{"formula": "BaCdGa₃", "sg": "#22", "xc": "DFT-HSE06", "V/N [Å³/atom]": 24.0}
{"formula": "Sc₃GaO", "sg": "#221", "xc": "AM05", "density of states N(E) averaged over approximately EF ± 0.2 eV [states/eV per atom]": 0.582}
{"formula": "zinc peroxide", "sg": "#205", "case": "(110) in-plane biaxial strain of +1%", "xc": "QSGW", "calculated energy gap [eV]": 6.03, "observed": "ZnO2 (Pa-3): band gap 4.6 eV (nanostructure, optical absorption)"}
{"formula": "KAg₂PTe₄", "sg": "#121", "xc": "DFT-PBEsol", "remark": "doubtful: the gap is so narrow that the bands may be crossed or inverted", "calculated minimum direct energy gap [eV]": 0.021}
{"formula": "Ni₃Se₅O", "sg": "#146", "xc": "PBEsol+DMFT", "maximum long-time d-shell magnetic moment in the paramagnetic phase [μB]": 0.097, "maximum short-time (τ = 0) d-shell moment [μB]": 1.051, "quasiparticle mass enhancement": 1.169}
{"formula": "Sc₂S₂Te", "sg": "#71", "case": "(100) in-plane biaxial strain of +4.5%", "xc": "PBEsol0", "calculated minimum direct energy gap [eV]": 2.708}
{"formula": "K₂Ca₂SbAs", "sg": "#99", "xc": "DFT-PBEsol", "remark": "doubtful", "hole effective mass (harmonic mean over directions) [mₑ]": 3.690}
{"formula": "HfIr₂Ga", "sg": "#139", "case": "(001) in-plane biaxial strain of -2.4%", "xc": "vdW-DF-cx", "remark": "without LO-TO splitting", "highest phonon wavenumber at q = 0 (without LO–TO splitting) [1/cm]": 221}
{"formula": "1T-vanadium diselenide", "sg": "#164", "case": "-2% uniaxial strain parallel to [0001]", "xc": "HSE06+D3(BJ)", "calculated energy gap [eV]": 0.00}
{"formula": "Y₂MoAl₃", "sg": "#166", "xc": "DFT-PBEsol", "E_f [eV per atom]": -0.39}
{"formula": "In₅AlN₆", "sg": "#156", "xc": "PET-OMAD-S (machine-learned potential)", "lattice thermal conductivity (κxx + κyy + κzz)/3 at 300 K [W m-1 K-1]": 44.84, "lattice thermal conductivity κ⊥ (normal to c) at 300 K [W m-1 K-1]": 50.67, "lattice thermal conductivity parallel to c (300 K) [W m-1 K-1]": 33.19, "orientation-averaged phonon thermal conductivity at 300 K for isotopically pure material [W m-1 K-1]": 45.13}
{"formula": "GaAl3Sb3As", "sg": "Pmm2", "case": "-0.75% biaxial strain in the (100) plane", "xc": "DFT-HSE06", "calculated energy gap [eV]": 1.23}
{"formula": "BaV₂PdO₈", "sg": "#147", "case": "(11-20) in-plane biaxial strain of -1%", "xc": "DFT-r2SCAN", "total (electronic + ionic) dielectric constant": 11.3}
{"formula": "Mg₆NPSb₂", "sg": "#225", "xc": "DFT-r2SCAN", "hole effective mass (harmonic mean over directions) [mₑ]": 0.210}
{"formula": "Sr₄PbS₅", "sg": "#139", "xc": "DFT-HSE06", "calculated energy gap [eV]": 1.99}
{"formula": "FeGa", "sg": "#221", "xc": "RPA@PBEsol", "remark": "doubtful: it includes the strain energy of another functional's geometry", "E_f [eV per atom]": -0.08}